| compound | symmetry | system | functional | remark | volume [A^3/atom] | experiment |
|---|---|---|---|---|---|---|
| Sn2Pb11Si | R3m | - | r2SCAN meta-GGA | - | 39 | - |
| Sr2BiSbO6 | R-3 | at 12 GPa | r2SCAN meta-GGA | - | 14 | - |
| C10H4Br4N2 | Cc | at a pressure of 2 GPa | r2SCAN+D3(BJ)-ATM | - | 13 | C10H4Br4N2 (Cc) at ambient pressure: volume 15.21 Å³/atom (110 K, diffraction) |
| CaCrF6 | Fm-3m | - | SevenNet-0 (machine-learned potential) | - | 18 | CaCrF6 (R-3): volume 14.54 Å³/atom (diffraction) |
| Ge3SSe3Te2 | P3m1 | - | rev-vdW-DF2 | - | 24 | - |
| GaO | Imm2 | - | r2SCAN meta-GGA | - | 15 | - |
| MgPb2 | Pnma | - | HSE06 hybrid DFT | - | 28 | - |
| Ta2Mo2S7Te | P3m1 | - | rev-vdW-DF2 | - | 19 | - |
| C2H10N2O5 | P21212 | biaxial ε∥ = +2.4%, (100) plane | r2SCAN+D3(BJ) | - | 8 | unstrained C2H10N2O5 (P21212): volume 8.27 Å³/atom (diffraction) |
| MoGaO2 | R-3m | - | DFT (PBEsol) | - | 11 | - |
| MoCo2Al3 | P4/mmm | - | SCAN | - | 12 | - |
| MgHg4S2Se3 | R3m | - | r2SCAN meta-GGA | - | 27 | - |
| La2Ni2SnSiAs2 | P4mm | - | r2SCAN meta-GGA | - | 22 | - |
| ordered Si0.5Ge0.125Sn0.375 | P3m1 | - | N12 | - | 25 | - |
| ZrV2C | Cmcm | - | r2SCAN meta-GGA | - | 13 | - |
| La5Cd2Sn | I4/mcm | - | HSE12s | - | 33 | - |
| C4H9N7 | P21/m | at 8 GPa | rVV10 | - | 7 | C4H9N7 (P21/m) at ambient pressure: volume 9.42 Å³/atom (273 K, diffraction) |
| In4AlP3Sb2 | Imm2 | - | DFT (PBEsol) | - | 28 | - |
| Si | Ia-3 | +3% uniaxial strain along [110] | DFT (PBEsol) | - | 18 | unstrained Si (Ia-3): volume 18.26 Å³/atom (diffraction) |
| ScP | P63/mmc | - | HSE06 hybrid DFT | - | 19 | ScP (Fm-3m): volume 18.74 Å³/atom (diffraction) |
| BaZnCd6 | P4/mmm | biaxial ε∥ = -1%, (110) plane | HSE06 hybrid DFT | - | 26 | - |
| WCoRu3 | Cm | - | vdW-DF3-opt1 | - | 13 | - |
| Sc6CoZn5 | Immm | - | r2SCAN meta-GGA | - | 18 | - |
| Ba2CN2Cl2 | C2/m | - | DFT (PBEsol) | - | 24 | - |
| GdNiP2 | P4/nmm | - | DFT (PBEsol) | - | 16 | - |
| Lu2NBi | P4/nmm | at a pressure of 8 GPa | r2SCAN+SOC | - | 20 | - |
| Pt2Al | Pmma | biaxial ε∥ = -2%, (100) plane | MACE-MPA-0 (machine-learned potential) | - | 15 | - |
| V2PdAg | P4/mmm | - | MS1 | - | 14 | - |
| MgAg2GeSe4 | Aem2 | - | MACE-MPA-0 (machine-learned potential) | - | 27 | - |
| Ti3VAl2N2 | P3m1 | - | r2SCAN meta-GGA | - | 13 | - |
| Cr4MoN3 | P63/mmc | - | PET-OMat-S (machine-learned potential) | not the ground state | 10 | - |
| TlKIn2O2 | Cm | at 6 GPa | PET-MAD-S 1.6 (machine-learned potential) | - | 19 | - |